DFT results

O13 Pt3 V4 (space group R3m) was studied in PBE+U, where its maximum site-projected spin moment equals 1.790 μ_B.

BaCaTi2O6 (space group Amm2) was studied in PBEsol, where its lattice parameter a equals 7.775 Å, its unit-cell parameter b equals 5.549 Å, its length of lattice vector c equals 5.596 Å, its density equals 5.078 g/cm^3 and its mean distance to the closest neighbouring atom equals 2.024 Å.

Hf3 N7 Zr4 (space group C2/m) (ε_biax = +1% in the (001) plane) was studied in PBEsol, where its volume equals 11.7 Å³/atom.

ScCo6AsP3 (space group P-6m2) was studied in MACE-MPA-0 (machine-learned potential) (remark: without LO-TO splitting), where its highest phonon wavenumber at q = 0 (without LO–TO splitting) equals 394 cm^-1.

Experiment gives CoAl (Pm-3m) a bulk modulus of 162 GPa. Within PBE, B2 cobalt aluminide is found to have a bulk modulus B of 180 GPa.

Sb4 Sc2 Zn3 (space group P-43m) (under 1 GPa pressure) was studied in PBE, where its volume equals 29.0 Å³/atom.

Within HSE06, scandium aluminate (ScAlO3) (space group Cm) (-0.8% [100] uniaxial strain) is found to have a calculated smallest direct gap of 4.948 eV.

When SiO2 (C2221) is measured, the volume is 15.08 Å³/atom (diffraction). Within BKS (force field), orthorhombic tridymite (silica) (space group C2221) is found to have a volume of 14.8 Å³/atom.